First-principles data

When a neutral Se-site vacancy (V_Se) in magnesium silver titanium selenide MgAg2TiSe4 (I-4) (32-atom supercell) is calculated with HSE06, the theoretical widest gap near the Fermi level is 2.057 eV and the theoretical gap between filled and empty levels is 2.057 eV. We ran r²SCAN+D3(BJ) on a neutral Zn vacancy (site 1 of 2) in CdSnZn2O4 (Pm) (32-atom cell) (remark: doubtful: a label or description may not fit the structure that was computed) and found that its theoretical widest gap near the Fermi level is 0.810 eV and its theoretical gap between filled and empty levels is 0.626 eV. We ran HSE06 on a Sb dopant on a Te site (Sb_Te) in cesium mercury gallium telluride CsHg2GaTe4 (I222) (1/16 substitution) and found that its theoretical widest gap near the Fermi level is 1.104 eV and its theoretical gap between filled and empty levels is 0.000 eV. We ran HISS on a N dopant on an As site (N_As) (site 2 of 2) in ordered InP0.5As0.25Sb0.25 (Amm2) (1/4 substitution) and found that its theoretical widest gap near the Fermi level is 0.484 eV and its theoretical gap between filled and empty levels is 0.484 eV. Experiment gives Bi2S3 (Pnma) a band gap of 1.3 eV (298 K). We ran DD-r²SCANH on the bismuth sulfide Bi2S3 (P-1) and found that its theoretical widest gap near the Fermi level is 1.286 eV and its theoretical gap between filled and empty levels is 1.286 eV. As measured, undoped GaTaO4 (P2/c) has a band gap of 4.61 eV (powder, diffuse reflectance). We ran DD-r²SCANH on a neutral Ta-site vacancy (V_Ta) in gallium tantalum oxide GaTaO4 (Pnc2) (24-atom supercell) (remark: doubtful) and found that its theoretical widest gap near the Fermi level is 2.422 eV. We ran HSE06 on a neutral S-on-Cd antisite defect (S_Cd) in CdPb2SSe2 (I4mm) (30-atom supercell) and found that its theoretical widest gap near the Fermi level is 1.027 eV and its theoretical gap between filled and empty levels is 0.000 eV. When Pb4GeTe5 (C2/m) is calculated with BLYP, the theoretical widest gap near the Fermi level is 0.735 eV and the theoretical gap between filled and empty levels is 0.735 eV.